Computed values

Compound & Case & Theory & Calculated energy gap [eV] & experimental value \\
\hline
B1 MgO & on the r2SCAN structure & G0W0 from r2SCAN & 8.1 & band gap 7.8 eV \\